YbMgPd (Pnma): theory against experiment

### Volume
| source | value | notes |
|---|---|---|
| measured | 21.93 Å³/atom | diffraction |
| r²SCAN | 21.51 Å³/atom | calculated |